Calculated properties

compound & symmetry & theory & result & measured \\
\hline
CuNiP2O7 & P-1 & HSE06 & computed lowest direct bandgap 3.96 eV & - \\
Cs4Cu2BiAs & Amm2 & HSE06 & computed lowest direct bandgap 1.61 eV; computed band gap with SOC 1.43 eV; computed direct band gap with SOC 1.51 eV & - \\
C$_{14}$H$_6$F$_8$Si & C2/c, no. 15 & r²SCAN+rVV10 & computed lowest direct bandgap 3.03 eV & - \\
MnHgO$_3$ & P-1, no. 2 & HSE06 & computed lowest direct bandgap 2.66 eV; computed band gap with SOC 2.51 eV & - \\
C18H30N4S2 & P-1 & HSE06 & computed lowest direct bandgap 4.86 eV; computed band gap with SOC 4.82 eV & - \\
Pu$_2$BaRb$_3$O$_9$ & Cm, no. 8 & HSE06 & computed lowest direct bandgap 2.48 eV & - \\
MgInIO6 & P-31c & HSE06 & computed lowest direct bandgap 3.78 eV; computed band gap with SOC 3.74 eV; computed direct band gap with SOC 3.79 eV & - \\
Rb$_3$CsBr$_4$ & Cmmm, no. 65 & HSE06 & computed lowest direct bandgap 5.50 eV; computed band gap with SOC 5.32 eV; computed direct band gap with SOC 5.32 eV & - \\
AuFr$_2$OH & P2$_1$/m, no. 11 & r²SCAN+rVV10 & computed lowest direct bandgap 2.78 eV; computed band gap with SOC 2.39 eV; computed direct band gap with SOC 2.70 eV & - \\
calcite-type YbBO$_3$ & - & HSE06 & computed lowest direct bandgap 4.59 eV & - \\
BaAl$_2$O$_7$B$_2$ & R32, no. 155 & GW (G0W0@r²SCAN) & computed lowest direct bandgap 8.02 eV; QP renormalization factor Z$_{VBM}$ 0.81; Z$_{CBM}$ 0.88; computed band gap with SOC 8.01 eV; computed direct band gap with SOC 8.01 eV & optical gap = 6.19 eV \\
Pu$_2$Rb$_2$O$_7$ & Imma, no. 74 & r2SCAN & computed lowest direct bandgap 0.63 eV; computed band gap with SOC 0.22 eV & - \\